{"formula": "Sn₂GePb", "sg": "Pmm2, No. 25", "xc": "PET-MAD-S 1.6 (machine-learned potential)", "GH [GPa]": 18.08, "E_VRH [GPa]": 47.37, "Voigt-Reuss-Hill Poisson ratio ν_VRH": 0.310, "longitudinal wave velocity of the polycrystalline aggregate [km/s]": 3.221, "aggregate shear-wave velocity VS [km/s]": 1.689, "ΘD (elastic) [K]": 173.8}
{"formula": "Sc₂YLaO₆", "sg": "P-3m1, No. 164", "xc": "DFT-PBE", "ΔHf [eV/atom]": -3.5}
{"formula": "Al₃Sb₂P", "sg": "Cmc2₁, No. 36", "xc": "SCAN", "remark": "doubtful: it includes the strain energy of another functional's geometry", "ΔHf [eV/atom]": -0.4}
{"formula": "Tl8C4Te2SeS", "sg": "R3m", "case": "-1% biaxial strain in the (11-20) plane", "xc": "DFT-HSE06", "calculated Eg^dir [eV]": 0.254}
{"formula": "NbCo₂CsO₆", "sg": "Pmn2₁, No. 31", "xc": "PBE+U", "unit-cell edge length a [angstrom]": 8.768, "unit-cell edge length b [angstrom]": 4.137, "c-axis length [angstrom]": 10.18}
{"formula": "Nb₂BiNaO₆", "sg": "Fm-3m, No. 225", "xc": "SevenNet-l3i5 (machine-learned potential)", "longitudinal wave velocity of the polycrystalline aggregate [km/s]": 6.116, "aggregate shear-wave velocity VS [km/s]": 2.902, "ΘD (elastic) [K]": 409.9}
{"formula": "Cr₂₁Mo₂C₆", "sg": "Fm-3m, No. 225", "xc": "DFT-PBE", "net magnetization [μB/atom]": 0.0}
{"formula": "low quartz (SiO₂)", "case": "+1% isotropic strain within the (0001) plane", "xc": "DFT-PBE", "remark": "doubtful: the differences between the cells may be largely numerical noise or rounding", "reciprocal of the direction-averaged inverse hole effective mass [m₀]": 3.175}
{"formula": "alpha′-V₂NaO₅", "xc": "DFT-PBEsol", "net magnetization [μB/atom]": 0.1}
{"formula": "NiPS3", "sg": "C2/m", "observed": "ordered moment 1.05 μB (monoclinic layered honeycomb, for Ni, quoted from earlier experiment)", "xc": "DFT (LDA)", "max. atomic spin moment ms [μ_B]": 0.912}
{"formula": "rock-salt CsF", "sg": "Fm-3m", "case": "at 2 GPa", "xc": "DFT (LDA)", "reciprocal of the direction-averaged inverse hole effective mass [m₀]": 1.594}
{"formula": "GeSnO₃", "sg": "Amm2, No. 38", "xc": "MACE-MPA-0 (machine-learned potential)", "remark": "without LO-TO splitting", "highest optical phonon frequency at Γ [cm⁻¹]": 670}
{"formula": "NbWS3Te", "sg": "P3m1", "case": "+1.6% biaxial strain in the (0001) plane", "xc": "PBE+D3(BJ)", "ε⊥ (normal to the (0001) plane) [%]": -0.450}
{"formula": "MgMn2Se4", "sg": "Fd-3m", "case": "no spin", "xc": "DFT (LDA)", "remark": "doubtful", "density of states within about 0.4 eV of the Fermi energy [states/eV per atom]": 1.587, "energy relative to the FM-initialized state [meV per Mn atom]": 482.3}
{"formula": "NaHS", "sg": "P2₁/m, No. 11", "case": "+3.6% shear, axes [001] and [010]", "xc": "DFT (LDA)", "lowest zone-centre optic mode frequency (negative when imaginary) [cm⁻¹]": 79.61}
{"formula": "GeSi₃O₈", "sg": "C2/m, No. 12", "xc": "PBE+D3(BJ)", "conduction-band effective mass [m₀]": 0.45}
{"formula": "SnS", "case": "sheet", "xc": "PW91", "ionization energy [eV]": 4.8}
{"formula": "InAlO3", "sg": "P63/mmc", "case": "+0.75% biaxial strain in the (0001) plane", "xc": "DFT-r2SCAN", "reciprocal of the direction-averaged inverse hole effective mass [m₀]": 1.446, "E_strained − E_unstrained [meV/atom]": 1.182, "mean in-plane normal stress in the tension-positive convention [GPa]": 2.516}
{"formula": "Hf₃P₂S₃", "sg": "P-62m, No. 189", "case": "+3.6% strain applied along the [11-20] axis", "xc": "DFT-PBEsol", "density of states within about 0.2 eV of the Fermi energy [states/eV per atom]": 0.142, "uniaxial stress (tension positive) [GPa]": 6.682}
{"formula": "Ga4B2N3As3", "sg": "Cm", "xc": "DFT-PBEsol", "average volume per atom [Å3/atom]": 15}
{"formula": "CuMnTe₂", "sg": "P-3m1, No. 164", "xc": "DFT-PBE", "average volume per atom [Å3/atom]": 22}
{"formula": "ZrSnSe4", "case": "sheet, +2% uniaxial strain in its plane, at right angles to a shortest lattice vector", "xc": "DFT-PBE", "density of states within about 0.2 eV of the Fermi energy [states/eV per atom]": 0.190}
{"formula": "Ti₃ZrO₈", "sg": "Cm, No. 8", "case": "under biaxial strain of +3% in the (010) plane, other dimensions fixed", "xc": "DFT-PBEsol", "reciprocal of the direction-averaged inverse hole effective mass [m₀]": 2.239, "E_strained − E_unstrained [meV/atom]": 22.57, "mean in-plane normal stress in the tension-positive convention [GPa]": 9.434}
{"formula": "In₂B₂N₃P", "sg": "P-6m2, No. 187", "xc": "r2SCAN+rVV10", "remark": "doubtful", "density of states within about 0.2 eV of the Fermi energy [states/eV per atom]": 0.335}
{"formula": "NbN", "sg": "P63/mmc", "case": "on the lattice of ZrN", "xc": "DFT-PBE", "density of states within about 0.2 eV of the Fermi energy [states/eV per atom]": 0.342}
{"formula": "rhombohedral NbKO₃", "sg": "R3m, No. 160", "xc": "mBJ", "conduction-band effective mass [m₀]": 0.85}
{"formula": "TaPb₂ScO₆", "sg": "Amm2, No. 38", "xc": "TPSS", "ΔHf [eV/atom]": -2.4}
{"formula": "Bi₂SbTe₃", "sg": "P-3m1, No. 164", "case": "-1.6% isotropic strain within the (0001) plane", "xc": "DFT-r2SCAN", "ε⊥ (normal to the (0001) plane) [%]": 3.969}
{"formula": "HfS₂", "case": "2D slab, uniaxial strain of +0.75% in the sheet plane, transverse to the shortest primitive vector", "xc": "MACE-MPA-0 (machine-learned potential)", "remark": "without LO-TO splitting", "highest optical phonon frequency at Γ [cm⁻¹]": 323}
{"formula": "WZrRb₂Cl₆", "sg": "P-3m1, No. 164", "xc": "MACE-MPA-0 (machine-learned potential)", "remark": "doubtful: it relaxed to a cell whose proportions differ from the given one's by over 8%", "average volume per atom [Å3/atom]": 26}
{"formula": "face-centered cubic Cu", "observed": "volume 11.79 Å³/atom (293 K, diffraction)", "xc": "EAM (force field)", "average volume per atom [Å3/atom]": 12}
{"formula": "Pb3Ti3WO12", "sg": "R3", "xc": "CHGNet 0.3.0 (machine-learned potential)", "remark": "without LO-TO splitting", "highest optical phonon frequency at Γ [cm⁻¹]": 788}